Calculated properties

* K2HTiF7 in P2_1/m, sulfur on the fluorine site (SF) (site 2 of 5), 1 in 28: DD-r2SCANH calculated widest band gap in the vicinity of the Fermi level 5.857 eV, calculated energy of the lowest unoccupied state relative to the highest occupied state 5.857 eV, total magnetization of the cell 1 Bohr magnetons
* MgZnO2 in P3m1: rSCAN calculated widest band gap in the vicinity of the Fermi level 2.090 eV, calculated energy of the lowest unoccupied state relative to the highest occupied state 2.090 eV [observed: MgZnO2 (alloy, P63mc): band gap 4.5 eV (film)]
* tetragonal lead(II) titanate in P4mm, vanadium on the titanium site, 1 in 8: DD-RSH-CAM calculated widest band gap in the vicinity of the Fermi level 3.919 eV, calculated energy of the lowest unoccupied state relative to the highest occupied state 3.919 eV, total magnetization of the cell 1 Bohr magnetons, maximum spin magnetic moment on a single atom 0.828 Bohr magnetons
* BaSrCl4 in R-3m, iodine on the chlorine site (ICl) (10-fold site), 1 in 16: LC-ωPBE calculated widest band gap in the vicinity of the Fermi level 11.06 eV, calculated energy of the lowest unoccupied state relative to the highest occupied state 11.06 eV